We ran PBEsol+D3 on CF₅NS₂ (#2) (at 3 GPa) and found that its volume is 12 Å³ per atom. In experiments on CF5NS2 (P-1) at ambient pressure, the volume is 15.72 Å³/atom (diffraction).